Calculated properties

| Crystal | Space group | experimental value | Theory | V/N [Å3/atom] |
|---|---|---|---|---|
| PbIn3Ni4Zr4Li3 | #160 | - | DFT-HSE06 | 16 |
| SnSiAs2 | R3m | - | r2SCAN+rVV10 | 26 |
| Pt4TeSe3 | #156 | - | vdW-DF3-opt2 | 21 |
| Ir2V2Ge9 | #44 | - | DFT-r2SCAN | 20 |
| tetragonal MoSrO4 | - | volume 14.55 Å³/atom (diffraction) | r2SCAN+U | 15 |
| Cs2BiSb | P212121 | - | DFT-r2SCAN | 50 |
| TaNaSe2 | #194 | - | r2SCAN+rVV10 | 20 |
| Li13Mg3Pd5Ge5Te3 | R3m | - | r2SCAN+rVV10 | 17 |
| WVO4 | #30 | - | r2SCAN+U | 11 |
| Mg2LiBTe4 | #121 | - | B3LYP | 30 |
| CdAg2SiTe3S | #8 | - | r2SCAN+rVV10 | 28 |
| TiGeO4 | Cmmm | - | r2SCAN+rVV10 | 10 |
| SiO2 | #9 | volume 14.65 Å³/atom (diffraction) | DFT-r2SCAN | 15 |
| BiGeTe4 | P-3m1 | - | DFT-r2SCAN | 33 |
| tetragonal Fe3B | #82 | - | DFT-r2SCAN | 10 |
| InHg | #221 | InHg (R-3m): volume 24.12 Å³/atom (diffraction) | DFT-PBEsol | 24 |